Computed values

r2SCAN+rVV10 gives NaOsO3 in Pnma a spin contribution to the Os magnetic moment of 1.03 μ_B. Experiment gives it an ordered moment of 1 μB (for Os, by neutrons and x-rays).
rVV10 gives rutile-type osmium dioxide a spin contribution to the Os magnetic moment of 0.00 μ_B.
r2SCAN0 gives beta-pyrochlore CsOs2O6 a spin contribution to the Os magnetic moment of 1.07 μ_B.
BLYP predicts that C14 ScOs2 has a spin contribution to the Os magnetic moment of 0.00 μ_B.
HSE06 gives LaOs2 in P63/mmc a spin contribution to the Os magnetic moment of 0.20 μ_B.
r2SCAN0 predicts that C14 YOs2 in P63/mmc has a spin contribution to the Os magnetic moment of 0.27 μ_B.